Simulation summary

Measurements on PuVO3 (Pnma) find a density of 9.465 g/cm³ (perovskite, from unit-cell volume). r²SCAN+U predicts that PuVO3 [Pnma] has a calculated density of 9.66 g/cc and an energy above the lowest-energy combination of other phases of -27 meV per atom. r²SCAN+U gives Cr3V2O10 [P4_2/mnm] a maximum local magnetic moment of 2.20 μ_B, a net magnetization of 0.64 T, a magnitude of the spin polarisation of the Fermi-level density of states of 100 % and an E(lowest non-FM order) − E(FM) of 6.7 meV per magnetic atom. PBE gives Ge(TeO3)2 [P-3] a ΔEf of -1.05 eV/atom. the Hubbard-I limit (on PBEsol, with multiplets scaled to measurement) gives Ce5Fe2B6 [R-3m] a Hubbard-I f-ion valence of 3 and an energy to transfer an electron from the valence band to the f shell (Hubbard-I) of 3.3 eV. HSEsol predicts that ZnGeN2 [I-42d] has a ΔEf of -0.35 eV/atom. r2SCAN gives Sc2Ir3Cu6Zn6 [I4/mmm] a modulus of elasticity in shear of 54 GPa and a Young's modulus of elasticity of 145 GPa. r2SCAN predicts that LaPtIn4 [Cmcm] has a ΔEf of -0.70 eV/atom. r2SCAN gives TiFeP [P-62m] a calculated density of 5.97 g/cc, an energy above the lowest-energy combination of other phases of -98 meV per atom, a cohesive energy of 5.25 eV/atom and a DOS(EF) of 0.42 per eV per atom. a learned potential, on a structure that the potential relaxed and DFT didn't gives CsCuBF6 [P2_1/m] a V_MLIP (MLIP-relaxed geometry, not DFT-relaxed) of 15.93 A^3/atom, an energy of formation ΔEf from a machine-learned interatomic potential at the geometry optimized with that potential rather than DFT of -2.759 eV/atom and an energy relative to competing phases from a machine-learning potential, on a geometry optimized with the potential but not with DFT of 49 meV per atom. r2SCAN gives MgPb5 [Cmcm] a volume per atom of 38.7 A^3/atom. r²SCANh predicts that LiTlS2 [I-42d] has a theoretical smallest direct gap of 2.18 eV, a bandgap calculated with spin–orbit coupling (SOC) of 2.18 eV, a calculated density of 4.85 g/cc and an energy above the lowest-energy combination of other phases of -32 meV per atom. PBE predicts that CsCu3Se2 [P-3m1] has a volume per atom of 31.0 A^3/atom. r2SCAN predicts that SrCrAsF [P4/nmm] has a theoretical band-gap energy of 0.00 eV. When LuRh5 (phase not stated) is measured, the band gap is 0 eV (a metal, no gap). r2SCAN gives LuRh5 [P6/mmm] a theoretical band-gap energy of 0.00 eV. PBE predicts that Ba2AuBi [Fm-3m] has a theoretical band-gap energy of 0.47 eV. r2SCAN predicts that Fe5Pd3B [Pm] has a theoretical band-gap energy of 0.00 eV. r2SCAN gives Rh8Zn [I4/mmm] a maximum local magnetic moment of 0.52 μ_B, a net magnetization of 0.34 T, a magnitude of the spin polarisation of the Fermi-level density of states of 3 % and an E(lowest non-FM order) − E(FM) of 6 meV per magnetic atom. r²SCAN+rVV10 predicts that KYTe2 [P6_3/mmc] has a calculated density of 4.53 g/cc, an energy above the lowest-energy combination of other phases of 8 meV per atom and a cohesive energy of 4.23 eV/atom. r2SCAN predicts that Sc2Nb3Si4 [P2_1/c] has a net magnetic moment μ of 0.00 μB per atom. r2SCAN gives C15b ZrNi5 a volume per atom of 12.2 A^3/atom. r²SCAN+U+rVV10 predicts that CsNiWCl6 [P-6m2] has a maximum local magnetic moment of 1.81 μ_B, a net magnetization of 0.00 T and an E(lowest non-FM order) − E(FM) of -752 meV per magnetic atom. r²SCAN+rVV10 gives NaSrAs [P-62m] a net magnetic moment μ of 0.00 μB per atom. r2SCAN predicts that Lu2Fe3Ga [P6_3/mmc] has a calculated density of 9.98 g/cc, an energy above the lowest-energy combination of other phases of 51 meV per atom, a cohesive energy of 4.48 eV/atom and a DOS(EF) of 0.76 per eV per atom. As measured, BS (rhombohedral layered r-BS, R-3m) has a band gap of 3.1 eV (powder, 300 K, UV-visible absorption spectroscopy). HSE06 gives boron monosulfide [R-3m] a theoretical band-gap energy of 2.85 eV. r2SCAN gives A15 V3Co a ΔEf of -0.16 eV/atom. PBE gives VReB2 [P2_1/c] a ΔEf of -0.58 eV/atom. r2SCAN predicts that TiNiAs [Pnma] has a modulus of elasticity in shear of 72 GPa and a Young's modulus of elasticity of 190 GPa. r2SCAN predicts that MgPtAl [F-43m] has a volume per atom of 18.5 A^3/atom. As measured, Ba2YNbO6 (Fm-3m) has a volume of 14.99 Å³/atom (diffraction). r²SCANh predicts that double perovskite BYNO has a volume per atom of 15.0 A^3/atom. r2SCAN predicts that Cr3RhN [Pm-3m] has a net magnetic moment μ of 0.00 μB per atom. r2SCAN predicts that Li4Nb3O6F3 [P-62m] (without spin polarization) has a ΔEf of -2.77 eV/atom. r²SCAN+rVV10 gives KBiPt2O6 [C2/m] a calculated density of 7.16 g/cc, an energy above the lowest-energy combination of other phases of 192 meV per atom and a cohesive energy of 4.18 eV/atom.